- orthorhombic SrFeO$_{3}$ (strontium ferrate(IV)) (C222$_{1}$, no. 20): r2SCAN+U net magnetic moment 0.00 μB per atom [experiment: SrFeO3 (Pm-3m): saturation moment per atom = 0.7 μB (in a saturating field, 4 K, pulsed-field magnetization along [111])]
- orthorhombic FeCo$_{7}$ (Cmmm, no. 65): r²SCAN net magnetic moment 1.95 μB per atom
- orthorhombic Ti$_{4}$Cr$_{3}$Mn$_{5}$ (Amm2, no. 38): r²SCAN net magnetic moment 0.00 μB per atom
- hexagonal SrMn$_{6}$As$_{4}$ (P$\bar{6}$m2, no. 187): r²SCAN net magnetic moment 0.00 μB per atom
- cubic K$_{2}$PbNi(NO$_{2}$)$_{6}$ (potassium lead hexanitronickelate(II)) (Fm$\bar{3}$, no. 202): r2SCAN+U net magnetic moment 0.09 μB per atom
- orthorhombic Y$_{3}$CoC$_{4}$ (Immm, no. 71): r²SCAN net magnetic moment 0.00 μB per atom
- tetragonal TaWNi$_{14}$ (P4/mmm, no. 123): r²SCAN net magnetic moment 0.24 μB per atom
- orthorhombic Sc$_{11}$Rh$_{4}$In$_{9}$ (Cmmm, no. 65): r²SCAN net magnetic moment 0.04 μB per atom
- tetragonal Sr$_{4}$Fe$_{3}$RuO$_{12}$ (P4/mmm, no. 123): r2SCAN+U net magnetic moment 0.51 μB per atom
- K2PaV2O7 (C2/m): r2SCAN+U net magnetic moment 0.25 μB per atom
- monoclinic Y$_{2}$MgCoO$_{6}$ (P2$_{1}$/c, no. 14): r2SCAN+U net magnetic moment 0.00 μB per atom
- MnS5F (P1): r2SCAN+rVV10 net magnetic moment 0.00 μB per atom
- triclinic NiCr$_{5}$S$_{8}$ (P$\bar{1}$, no. 2): r²SCAN net magnetic moment 1.00 μB per atom
- monoclinic Mn$_{2}$VO$_{9}$ (P2$_{1}$, no. 4): r2SCAN+U+rVV10 net magnetic moment 0.00 μB per atom
- orthorhombic La$_{2}$CoCu (Amm2, no. 38): r²SCAN net magnetic moment 0.00 μB per atom
- orthorhombic Sr$_{12}$MgZn$_{5}$ (Immm, no. 71): r²SCAN net magnetic moment 0.00 μB per atom
- tetragonal HfTa$_{2}$Ru$_{3}$ (P4/mmm, no. 123): r²SCAN net magnetic moment 0.17 μB per atom
- orthorhombic LiCuPu$_{2}$O$_{8}$ (Cmmm, no. 65): r2SCAN+U net magnetic moment 0.00 μB per atom
- orthorhombic NaFe$_{3}$O$_{5}$ (Pnnm, no. 58): r2SCAN+U net magnetic moment 0.00 μB per atom
- LaFe2As2 (I4/mmm): r²SCAN net magnetic moment 0.00 μB per atom
- tetragonal FeCoPd$_{2}$ (P4/mmm, no. 123): r²SCAN net magnetic moment 1.49 μB per atom
- tetragonal V$_{6}$MnCo (P4/mmm, no. 123): r²SCAN net magnetic moment 0.17 μB per atom
- orthorhombic LaFe$_{4}$Al (Cmmm, no. 65): r²SCAN net magnetic moment 0.00 μB per atom
- tetragonal Y$_{2}$ScSi$_{2}$ (P4/mbm, no. 127): r²SCAN net magnetic moment 0.12 μB per atom
- orthorhombic La$_{6}$MgCo$_{2}$ (Immm, no. 71): r²SCAN net magnetic moment 0.00 μB per atom
- EuNi2Si2N (I4/mmm): r²SCAN net magnetic moment 0.00 μB per atom
- monoclinic Fe$_{2}$Ni$_{5}$Pt$_{2}$ (C2/m, no. 12): r²SCAN net magnetic moment 1.17 μB per atom
- orthorhombic VNiP (Pnma, no. 62): r²SCAN net magnetic moment 0.00 μB per atom
- orthorhombic GdPaTe$_{4}$ (Imm2, no. 44): r2SCAN+rVV10 net magnetic moment 1.37 μB per atom
- orthorhombic AmVO$_{4}$ (Fddd, no. 70): r²SCAN net magnetic moment 0.00 μB per atom
- trigonal Ba$_{2}$Se (P$\bar{3}$m1, no. 164): r2SCAN+rVV10 net magnetic moment 0.03 μB per atom
- C24H24O18Yb2 (P-1): r2SCAN+rVV10 net magnetic moment 0.01 μB per atom